Simulation summary

crystal & symmetry & case & experimental value & functional & remark & result \\
\hline
orthorhombic scandium titanium bismuth antimonide Sc2Ti2BiSb & Cmcm & - & - & DFT-PBEsol & - & polycrystalline P-wave velocity 4.779 km s⁻¹; transverse sound velocity vt of the polycrystalline aggregate 2.623 km s⁻¹; Debye temperature ΘD from the average sound velocity 316.4 K \\
B2 RhGa & Pm-3m & - & a = 3.006 Å (B2) & DFT-r2SCAN & - & length of lattice vector a 3.006 angstrom; calculated density 10.55 g cm⁻³; mean nearest-neighbour (NN) spacing 2.603 angstrom \\
tetragonal rubidium scandium bismuth telluride Rb2Sc2Bi2Te & I4/mmm & - & - & PET-OMat-S (machine-learned potential) & - & lowest q = 0 optical phonon frequency ν_opt (minus sign if imaginary) -35.03 1/cm \\
monoclinic Sn8Bi2AsP3 & Pm & - & - & MACE-MPA-0 (machine-learned potential) & doubtful: it relaxed to a cell whose proportions differ from the given one's by over 8% & cell volume per atom 26.5 A^3/atom \\
orthorhombic Ag-Pt-Ga compound Ag2Pt2Ga & Immm & on the lattice of Mg2Pt2Ga & - & DFT-r2SCAN & - & mean nearest-neighbour (NN) spacing 2.607 angstrom; ⟨dNN⟩ (Ag site, 15-fold coordination) 3.102 angstrom \\
monoclinic C4O2S4 & P21/c & at 1 GPa & C4O2S4 (P21/c) at ambient pressure: volume 17.27 Å³/atom (293 K, diffraction) & HSE06+D3 & - & cell volume per atom 16.3 A^3/atom \\
tetragonal Ba2NiGe2O7 & P-421m & - & - & r²SCAN0 & - & largest local magnetic moment (spin contribution) 1.769 Bohr magnetons \\
monoclinic W-Co-Ni-Rh compound W2Co2NiRh & C2 & +1.6% biaxial strain in the (001) plane & - & DFT-r2SCAN & - & N(E) within ~0.2 eV of EF 0.958 states/eV per atom; average in-plane normal stress (+ tensile, − compressive) 8.070 GPa \\
orthorhombic Ba-Zn-Hg-In compound Ba6Zn2HgIn3 & Immm & +4.5% shear strain between [010] and [100] & - & MACE-MPA-0 (machine-learned potential) & - & E(ε) − E(0) 4.852 meV/atom; shear component of the stress tensor 0.927 GPa \\
orthorhombic iron indium silicide FeInSi2 & Cmcm & - & - & DFT-PBEsol & - & E_form -0.16 eV atom⁻¹ \\
triclinic C3H5N9 & P-1 & +3% biaxial strain in the (001) plane & - & r²SCAN+D3(BJ)-ATM & - & directionally averaged hole effective mass (harmonic mean) 5.611 m_e; E(ε) − E(0) 1.966 meV/atom; average in-plane normal stress (+ tensile, − compressive) 1.046 GPa \\
La2CoNiC & P4/mmm & - & - & DFT-PBEsol & - & elastic tensor component C33 321.8 GPa; elastic tensor component C44 12.86 GPa; VRH Poisson's ratio 0.341 \\
tetragonal rubidium cobalt fluoride Rb2CoF4 & I4/mmm & no spin & - & rMS-RPBEl & doubtful: it includes the strain energy of another functional's geometry & ΔE vs. the FM-initialized calculation 854.7 meV per Co atom \\
spinel nickel germanate & - & +3% uniaxial strain along [110], other dimensions held & unstrained Ni2GeO4 (cubic, Fd-3m): ordered moment 2.2 μB (for Ni, 4.2 K) & PBEsol+U & - & largest local magnetic moment (spin contribution) 1.737 Bohr magnetons \\
orthorhombic titanium niobium antimonide Ti2NbSb & Ama2 & - & - & LAK & doubtful: it includes the strain energy of another functional's geometry & E_form -0.34 eV atom⁻¹ \\
tetragonal lithium strontium gold oxide LiSr2AuO4 & P4/mmm & - & - & DFT-HSE06 & - & effective mass of electrons 0.94 m_e \\
rhombohedral cadmium lanthanum manganese oxide CdLa2MnO6 & R3 & R3 order with 71% unlike pairs & - & HISS & - & theoretical band gap 4.46 eV \\
Mg6Pd2AlGa & Pmm2 & +1% uniaxial strain along [010] & - & HSE12s & - & N(E) within ~0.2 eV of EF 0.311 states/eV per atom; uniaxial stress (+ tensile, − compressive) 0.871 GPa \\
VTa3C3Si & R3m & - & - & MACE-MPA-0 (machine-learned potential) & - & elastic tensor component C44 14.45 GPa; VRH Poisson's ratio 0.421; polycrystalline P-wave velocity 4.747 km s⁻¹; transverse sound velocity vt of the polycrystalline aggregate 1.753 km s⁻¹; Debye temperature ΘD from the average sound velocity 258.4 K \\
tetragonal W-Mn-Pd compound W2MnPd9 & P4/mmm & - & - & DFT-HSE06 & - & cell volume per atom 15.0 A^3/atom \\
Hf4Pt3Au & Pm & - & - & DFT-HSE06 & - & N(E) within ~0.2 eV of EF 0.302 states/eV per atom \\
trigonal HfZr2Se3Te3 & P3m1 & - & - & r²SCAN+rVV10 & - & E_form -1.29 eV atom⁻¹ \\
trigonal cesium cerium iodide Cs2CeI6 & P-3m1 & - & - & DFT-PBEsol & - & cell volume per atom 44.5 A^3/atom \\
monoclinic Ta-Rh-Co-Ir compound Ta3RhCo4Ir4 & P2/m & - & - & DFT-PBEsol & - & N(E) within ~0.4 eV of EF 0.738 states/eV per atom \\